{"formula": "Na2ZnGe2S6", "sg": "Cc", "case": "on the r2SCAN structure", "xc": "r²SCAN's gap plus its shift to 300 K, by r²SCAN's harmonic phonons, and in part a learned potential's expansion of a structure that it relaxed and DFT didn't", "computed electronic band gap [eV]": 2.2, "experiment": "band gap 3.25 eV"}
{"formula": "orthorhombic perovskite CaZrO3", "xc": "LAK", "a-axis length [Å]": 5.809, "cell parameter along the b axis [Å]": 8.066, "cell parameter along the c axis [Å]": 5.612, "experiment": "a = 5.759, b = 8.007, c = 5.583 Å (diffraction, on the paper's own axes)"}
{"formula": "M'-YTaO4", "sg": "P2/c", "xc": "r²SCAN+rVV10", "computed min. direct gap [eV]": 4.98, "experiment": "YTaO4 (C2/c): band gap 5.0 eV (transmittance)"}
{"formula": "SrIn2O4", "sg": "Pnma", "case": "on the r2SCAN structure", "xc": "QSGW", "computed min. direct gap [eV]": 5.11, "experiment": "optical gap 3.8 eV (from a Tauc plot, at an unstated temperature, by diffuse reflectance, on a powder)"}
{"formula": "perovskite BaZrS3", "sg": "Pnma", "xc": "B3LYP", "remark": "of the electrons alone, at long wavelengths", "refractive index n": 2.71, "birefringence": 0.0180}
{"formula": "Mn3Ta2O8", "sg": "I41/a", "xc": "revPBE", "remark": "in its own antiferromagnetic order", "net magnetization [μB/atom]": 0.0}
{"formula": "ZnSc2S4", "sg": "Fd-3m", "xc": "PBEsol", "a-axis length [Å]": 10.394, "experiment": "a = 10.491 Å (powder XRD)"}
{"formula": "perovskite EuTiO3", "sg": "Pm-3m", "xc": "PBE0", "remark": "in its own antiferromagnetic order", "net magnetization [μB/atom]": 0.0, "experiment": "EuTiO3 (perovskite, slightly tetragonal at low temperature, I4/mcm): saturation moment per atom 1.346 μB (powder, SQUID magnetometry)"}
{"formula": "monoclinic NaSbS2", "xc": "BLYP", "formation energy from the elements [eV atom⁻¹]": -0.7}
{"formula": "clinopyroxene LiCrGe2O6", "sg": "P2_1/c", "xc": "HSE06", "volume [Å³/atom]": 11, "experiment": "volume 10.79 Å³/atom (295 K, diffraction)"}
{"formula": "EuCdGeS4", "sg": "Ama2", "xc": "PBE", "Eu spin magnetic moment ms [μ_B]": 6.76}
{"formula": "LiNb3O8", "sg": "P2_1/c", "xc": "r²SCAN+rVV10", "volume [Å³/atom]": 11, "experiment": "volume 11.39 Å³/atom (diffraction)"}